{"compound": "Nb3TaCo4", "space_group": "P4/mmm", "method": "PBEsol", "lowest ω_opt(Γ) (< 0 if imaginary) [cm-1]": 69.61}
{"compound": "copper cobalt rhodium fluoride (CuCoRhF6)", "space_group": "P312, no. 149", "method": "PBEsol", "remark": "doubtful: two programs disagree under PBEsol", "193 nm extinction coefficient": 1.006}
{"compound": "Br", "space_group": "Cmce, no. 64", "method": "rVV10", "remark": "doubtful", "hole effective mass (harmonic mean over directions) [m0]": 2.081}
{"compound": "Rb2MgBr2Cl2", "space_group": "I4/mmm, no. 139", "method": "r²SCAN", "electron effective mass [m0]": 0.38}
{"compound": "V5ReRu4 intermetallic", "space_group": "P4/mmm, no. 123", "method": "r²SCAN", "elastic stiffness constant C33 [GPa]": 406.3, "elastic stiffness constant C44 [GPa]": 109.6, "Poisson's ratio (Hill)": 0.329, "longitudinal wave speed cL in a polycrystal [km/s]": 6.321, "transverse acoustic velocity vT in polycrystalline form [km/s]": 3.188, "θD^el [K]": 447.8}
{"compound": "lead selenide (PbSe2)", "space_group": "Pbcn, no. 60", "method": "r²SCAN", "50th-percentile optical transition energy [eV]": 2.771}
{"compound": "L10 MnAl", "method": "PBEsol+DMFT", "highest long-lived on-site d-electron moment in the paramagnetic (PM) phase [μB]": 2.520, "largest equal-time local magnetic moment of any d shell [μB]": 2.936}
{"compound": "Ni3AgIn2Bi intermetallic", "space_group": "Cm, no. 8", "method": "MACE-MPA-0 (machine-learned potential)", "GH [GPa]": 27.74, "E_Hill [GPa]": 74.42, "Poisson's ratio (Hill)": 0.341, "longitudinal wave speed cL in a polycrystal [km/s]": 3.522, "transverse acoustic velocity vT in polycrystalline form [km/s]": 1.729, "θD^el [K]": 218.7}
{"compound": "magnesium cadmium beryllium sulfide (Mg4CdBeS6)", "space_group": "P2/m, no. 10", "method": "SCAN", "mean atomic volume [Å³/atom]": 17}
{"compound": "delta-NbN", "system": "lattice parameters set to HfN values", "method": "HSE06", "remark": "doubtful", "D(E) averaged from about 0.2 eV below to about 0.2 eV above EF [states/eV per atom]": 0.445}
{"compound": "MnCo2Tl3 intermetallic", "space_group": "P4/mmm, no. 123", "method": "HSEsol", "D(E) averaged from about 0.2 eV below to about 0.2 eV above EF [states/eV per atom]": 0.341, "spin polarization near EF [%]": -11.72, "largest on-site spin moment [μB]": 4.632}
{"compound": "ordered Mg0.5Zn0.5S", "space_group": "P-4m2, no. 115", "system": "+0.75% (001) biaxial strain", "method": "SevenNet-l3i5 (machine-learned potential)", "remark": "without LO-TO splitting", "maximum zone-center phonon frequency (no LO-TO splitting) [cm-1]": 338}
{"compound": "TaMoCo5Cu", "space_group": "P4/mmm", "method": "MACE-MPA-0 (machine-learned potential)", "lowest ω_opt(Γ) (< 0 if imaginary) [cm-1]": 120.7}
{"compound": "lanthanum scandium antimonide (La5ScSb6)", "space_group": "C2/m, no. 12", "method": "TM", "calculated band gap Eg [eV]": 0.0}
{"compound": "La2Ru2SnSi", "space_group": "P4mm", "method": "HSE06", "calculated band gap Eg [eV]": 0.0}
{"compound": "Zr2B3", "space_group": "Cmcm", "method": "LDA", "remark": "doubtful: it includes the strain energy of another functional's geometry", "ΔEf [eV per atom]": -0.9}
{"compound": "hexagonal TaB2", "method": "PET-MAD-S 1.6 (machine-learned potential)", "ΔEf [eV per atom]": -0.7, "lab value": "formation enthalpy -194.7 kJ/mol (298 K, calorimetry)"}
{"compound": "Cs2SnCl3Br", "space_group": "I4mm", "method": "PBEsol", "ΔEf [eV per atom]": -1.6}
{"compound": "Ca2CrO3Br", "space_group": "P4/nmm", "method": "r²SCAN+D3(BJ)", "remark": "not the ground state; doubtful", "electron effective mass [m0]": 2.03}
{"compound": "Fe2PdNi9 intermetallic", "space_group": "P4/mmm, no. 123", "method": "MACE-MPA-0 (machine-learned potential)", "mean atomic volume [Å³/atom]": 11}
{"compound": "scandium titanium nitride (Sc2TiN3)", "space_group": "Cmcm, no. 63", "method": "TM", "remark": "doubtful: it includes the strain energy of another functional's geometry", "energy relative to the I4/mmm ordering [meV/atom]": -0.231}
{"compound": "Zn6Te5Se", "space_group": "C2/m, no. 12", "method": "BLYP", "D(E) averaged from about 0.4 eV below to about 0.4 eV above EF [states/eV per atom]": 0.445}
{"compound": "C6H8Cl2N2Pt", "space_group": "P2/c", "method": "r²SCAN+rVV10", "mean atomic volume [Å³/atom]": 11, "lab value": "volume 11.66 Å³/atom (296 K, diffraction)"}
{"compound": "zirconium zinc nitride (Zr2ZnN)", "space_group": "Cmcm, no. 63", "method": "MACE-MPA-0 (machine-learned potential)", "GH [GPa]": 75.12, "E_Hill [GPa]": 190.7, "Poisson's ratio (Hill)": 0.270, "longitudinal wave speed cL in a polycrystal [km/s]": 5.868, "transverse acoustic velocity vT in polycrystalline form [km/s]": 3.296, "θD^el [K]": 435.9}
{"compound": "Mn5SeTe4", "space_group": "I-4m2", "method": "TM", "remark": "not the ground state", "magnetic moment [μ_B/atom]": 2.5}
{"compound": "Ir5CoAl4 intermetallic", "space_group": "P4/mmm, no. 123", "system": "+1% (001) biaxial strain", "method": "MACE-MPA-0 (machine-learned potential)", "strain energy [meV/atom]": 2.238, "average in-plane stress (tensile positive) [GPa]": 2.648}
{"compound": "barium strontium titanium oxide (BaSrTi2O6)", "space_group": "P4/mmm, no. 123", "system": "-0.8% (001) biaxial strain", "method": "r²SCAN", "unit cell dimension a [Å]": 3.925, "unit cell dimension c [Å]": 7.953, "ρ [g/cm³]": 5.649, "average nearest-neighbour interatomic distance [Å]": 2.125, "minimum first-shell distance around Ba [Å]": 2.775, "first-shell Ba bond distance (max.) [Å]": 2.839}
{"compound": "Hf3Ti3S2Se10", "space_group": "Cm", "system": "on the lattice of Hf3Zr3S2Se10", "method": "r²SCAN+D3(BJ)", "calculated lowest direct bandgap [eV]": 0.370}
{"compound": "silver cadmium aluminum selenide (AgCd2AlSe4)", "space_group": "Cm, no. 8", "system": "+3% strain applied along the [100] axis", "method": "r²SCAN", "strain energy [meV/atom]": 3.146, "uniaxial stress σ (positive in tension) [GPa]": 1.336}
{"compound": "ordered NbGa0.75Al0.25", "space_group": "Pmm2, no. 25", "method": "PBEsol", "lowest ω_opt(Γ) (< 0 if imaginary) [cm-1]": 55.51}
{"compound": "MoO3-II", "space_group": "P21/m, no. 11", "system": "-1.5% (001) biaxial strain", "method": "LDA", "strain energy [meV/atom]": 5.651, "average in-plane stress (tensile positive) [GPa]": -5.032}
{"compound": "D019 Fe3Ga", "space_group": "P63/mmc", "system": "+3% biaxial strain in the (0001) plane", "method": "AM05", "D(E) averaged from about 0.2 eV below to about 0.2 eV above EF [states/eV per atom]": 0.612, "spin polarization near EF [%]": -31.63, "largest on-site spin moment [μB]": 2.231, "lab value": "unstrained Fe3Ga (Fm-3m): ordered moment 1.5 μB (for Fe, 298 K, site A)"}